We ran DFT-r2SCAN on CoNiSi2 (Pmc21) and found that its V/N is 11.7 Å³/atom. When Sr2GaTaN4 (P4mm) is calculated with DFT-PBEsol, the V/N is 14.9 Å³/atom. When CoPt2Ni2Si4 (P3m1) (uniaxial strain ε = -1% along [0001]) is calculated with DFT-PBEsol, the V/N is 13.7 Å³/atom. We ran WC on Na6S5O (P3) and found that its V/N is 21.7 Å³/atom. When Na2SbNbO6 (P4/mmm) is calculated with MACE-MPA-0 (machine-learned potential), the V/N is 12.6 Å³/atom. When Ga2S2Te (I41md) is calculated with DFT-PBE, the V/N is 27.0 Å³/atom. We ran DFT-PBE on SiC (Imm2) and found that its V/N is 10.7 Å³/atom. Measurements on SiC (24-layer polytype, R3m) find a volume of 10.37 Å³/atom (diffraction). When Y2C3 (I-43d) (+1.5% biaxial strain in the (001) plane) is calculated with DFT-r2SCAN, the V/N is 14.3 Å³/atom. We ran DFT-PBE on HfMoN2 (P-6m2) and found that its V/N is 12.7 Å³/atom. We ran DFT-PBE on AsNbSe4 (Cmmm) and found that its V/N is 25.2 Å³/atom. When B2 NiAl (Pm-3m) (biaxially strained by +1% in the (001) plane) is calculated with DFT-PBEsol, the V/N is 11.8 Å³/atom. Measurements on unstrained NiAl (Pm-3m) find a volume of 11.96 Å³/atom (diffraction). We ran DFT-PBE on LiBiS2 (P4/mmm) (+2.25% biaxial strain in the (001) plane) and found that its V/N is 22.7 Å³/atom. When ordered Ge0.4Si0.6 (R-3m) is calculated with DFT-PBE, the V/N is 21.8 Å³/atom. When HfZr (Pm-3m) is calculated with DFT (LDA), the V/N is 20.8 Å³/atom. When Tl2Ga2Se3Te (P3m1) (uniaxial strain ε = +1.2% along [11-20]) is calculated with PBE+D3(BJ), the V/N is 28.8 Å³/atom. When AlB2P2As (P3m1) is calculated with DFT-r2SCAN, the V/N is 15.2 Å³/atom. When NbMo3As4 (Pm) (biaxially strained by +1% in the (001) plane) is calculated with DFT-PBEsol, the V/N is 16.4 Å³/atom. We ran DFT (LDA) on BP (P-6m2) and found that its V/N is 15.4 Å³/atom. In the lab, BP (F-43m) shows a volume of 11.77 Å³/atom (diffraction). When Ba2TiReO6 (Fm-3m) is calculated with DFT-PBEsol, the V/N is 12.6 Å³/atom. We ran GFN1-xTB (tight binding) on ordered Ge0.5Si2.5N4 (Pm) (biaxially strained by -1% in the (010) plane) and found that its V/N is 11.4 Å³/atom. We ran DFT-r2SCAN on Sc2TaNbO8 (P2) (P2 order with 50% unlike pairs) and found that its V/N is 11.7 Å³/atom. We ran DFT-PBEsol on ordered Hf0.5Zr0.5O2 (I-4m2) and found that its V/N is 14.0 Å³/atom. When Sn2GeC (I212121) is calculated with DFT-PBEsol, the V/N is 20.9 Å³/atom. When Rb2Au2I5Cl (Cm) is calculated with DFT (LDA), the V/N is 34.7 Å³/atom.